[strained cells' stresses (r²SCAN+rVV10)] SnICl (Pnma), temperature: 300, bands: hse06, carriers: holes, doping: 19: longitudinal modulus CL as entered in AMSET = 31 GPa
[DFT (PBEsol)] Sc3Cd3CN (P3m1): formation energy = -0.77 eV/atom
[r2SCAN meta-GGA] BaLaCd2Ge2 (P-3m1): largest local moment = 0.05 μ_B, spontaneous magnetization = 0.02 T, magnitude of the spin polarisation P at the Fermi energy = 8 %
[r2SCAN meta-GGA] Ac4PdTl12 (Im-3m): theoretical VBM–CBM gap = 0.00 eV
[r2SCAN meta-GGA] Y2CuAl (Fm-3m): average volume per atom = 22.7 Å^3/atom
[r2SCAN meta-GGA] Na2CdSiS4 (I-4): hydrostatic piezoelectric coefficient dh = 0.0 pC/N, largest shear piezoelectric strain constant = 125.4 pC/N, max. thickness-shear k² = 22.3 %
[r²SCAN, of the electrons alone, at long wavelengths] zirconium oxysulfate (ZrO(SO4)) (C2/c): RI = 1.795, optical anisotropy Δn = 0.305
[r²SCAN+rVV10] MgCuAl (Pnma): formation energy = -0.15 eV/atom
[r²SCAN+rVV10] PtRhSeBr5 (P-1): electron effective mass = 0.96 m₀
[HSE06 hybrid DFT] monoclinic CsSnCl3 (P21/c): theoretical lowest direct bandgap = 3.61 eV [lab value: optical gap 3.33 eV (at room temperature, by UV-visible absorption spectroscopy, on a powder)]
[r²SCAN+rVV10] MnSbO4 (I41md): average volume per atom = 10.9 Å^3/atom
[r²SCAN+rVV10] InGaAl3As5 (P1): mass density = 4.50 g/cm3, ΔE vs. competing phases = 5 meV/atom, cohesive energy = 3.74 eV/atom
[r2SCAN meta-GGA] LBGO (LaGeBO5) (P31): mass density = 5.15 g/cm3, ΔE vs. competing phases = -5 meV/atom, cohesive energy = 6.30 eV/atom
[r²SCAN+rVV10] BaLa2Se4 (I-42d): pressure derivative of the average refractive index (dn/dP) = 15.72 10⁻³ per GPa, maximum stress-optic constant C = 13.21 per TPa, largest longitudinal-mode acousto-optic figure of merit = 22.45 10⁻¹⁵ s³/kg, Brillouin figure (n⁷p²/ρv)_max = 544 10⁻⁹ m² s/kg
[anisotropic Eliashberg theory in PBEsol] Na2CuAu3 (R-3m): superconducting transition temperature from anisotropic Eliashberg theory = 0.0 K
[r2SCAN meta-GGA] BaGa3Sn (I4mm): spectral width of the hyperbolic region = 0.00 eV, chroma C* = 3, CIELAB lightness = 81, color coordinate a* = 1, b* (yellowness/blueness) = -3, minimum plasma energy over polarizations = 1.98 eV
[phonons alone in PBEsol, at 300 K] NaAu2 (Fd-3m): electronic mean free path ℓ at T = 300 K = 18.7 nm
[r²SCAN+rVV10] germanium monoarsenide (GeAs) (R3m): average volume per atom = 24.1 Å^3/atom
[the learned potential PET-MAD, at its own relaxed structure and not DFT's] Ca3BiF4 (P4/mmm): V0 (MLIP-relaxed structure) = 17.79 Å^3/atom, MLIP formation energy (MLIP-relaxed structures) = -3.441 eV/atom, machine-learned force field energy above the hull of competing phases at MLFF-optimised geometries = -8 meV/atom
[r2SCAN meta-GGA] Nb5V4S (Amm2): net magnetization = 0.00 Bohr magnetons per atom
[HSE06 hybrid DFT] AuSbTe2 (P3m1): net magnetization = 0.00 Bohr magnetons per atom
[r²SCAN+rVV10] NaTlTe2 (I4/mcm): net magnetization = 0.00 Bohr magnetons per atom
[r²SCAN+rVV10] Hg2CdZnSe4 (I-4): net magnetization = 0.00 Bohr magnetons per atom
[DD-r²SCANH with spin-orbit coupling] dolomite-type MgSn(BO3)2: theoretical VBM–CBM gap = 7.70 eV
[r²SCAN+rVV10] caesium azide (CsN3) (C2/m): net magnetization = 0.00 Bohr magnetons per atom
[r2SCAN meta-GGA] trigonal yttrium oxide fluoride, temperature: 300, grain: 20: κL along the highest-κ direction at 300 K (r2SCAN, BTE) = 8.45 W/(m K), Tr(κL)/3 of the isotopically pure material at 300 K (BTE, r2SCAN functional) = 7.58 W/(m K), four-phonon (4ph) share of scattering among the phonons responsible for heat transport at 300 K from the Peierls–Boltzmann equation in r2SCAN = 5 %, r2SCAN BTE mean free path Λ50 at 50% thermal conductivity accumulation at 300 K = 20.2 nm
[r2SCAN meta-GGA] RhZnH (P4/mmm): average volume per atom = 10.1 Å^3/atom
[r2SCAN meta-GGA] Rb2CdZnP2 (Pmm2), gap: HSE06, wavelength: 589, thickness: 500: theoretical Kane energy at the minimum direct band gap = 2.78 eV
[DD-r²SCANH with spin-orbit coupling] tellurium(IV) oxide (TeO2) (P212121): excess of the smallest direct bandgap over the fundamental bandgap at the DD-r2SCANH level = 0.16 eV
[r2SCAN meta-GGA] LiMgF3 (R-3): average volume per atom = 10.1 Å^3/atom
[r2SCAN meta-GGA] KGa3Ge (I4mm): net magnetization = 0.00 Bohr magnetons per atom
[DD-RSH-CAM with spin-orbit coupling] Ge2SiO4(BO3) (P1): offset of the lowest direct gap above the band gap calculated with DD-RSH-CAM = 0.02 eV